Simulation summary

[r2SCAN, with faces that PET-OMat relaxed and DFT didn't] CCl2LiSc2 [#164], face: (0 0 1): formation energy ΔE_f of a 5 nm nanocrystal, based on slabs optimized with a machine-learning force field alone = -1.541 eV/atom
[r²SCAN] Rb3GdO3 [C2/m]: mass per unit volume = 4.52 g/cc, energy above the lowest-energy combination of other phases = 58 meV atom⁻¹, cohesive energy per atom = 4.14 eV/atom
[r2SCAN+U] cubic perovskite CoLaO3: atomic volume = 10.9 Å³/atom; vs expt.: volume = 11.15 Å³/atom (diffraction)
[r2SCAN (on a learned potential's structures, which DFT didn't relax again where its forces were small, with any size correction from that potential's own relaxations)] N12P6SeSr4 [#217], ion: Cu, by: interstitial, directions: 1: E_m(Cu_i) = 2.60 eV
[PBE] Ag on Pd(100) at +2% strain, at 405 K and 100 ML/s: total barrier for downward step crossing = 0.493 eV
[the study of doping limits (r2SCAN+rVV10, against HSE06's band edges)] ordered Ga0.8Al0.2As [#36]: lowest Fermi level attainable by p-type doping, referenced to the VBM = -0.96 eV, CBM energy minus n-type Fermi-level pinning energy = -0.01 eV
[r²SCAN] InNi4Zr [#216], (100) slab: γ_surf = 2.12 J/m2
[r²SCAN] CaCu3Li2 [#191]: calculated VBM–CBM gap = 0.00 eV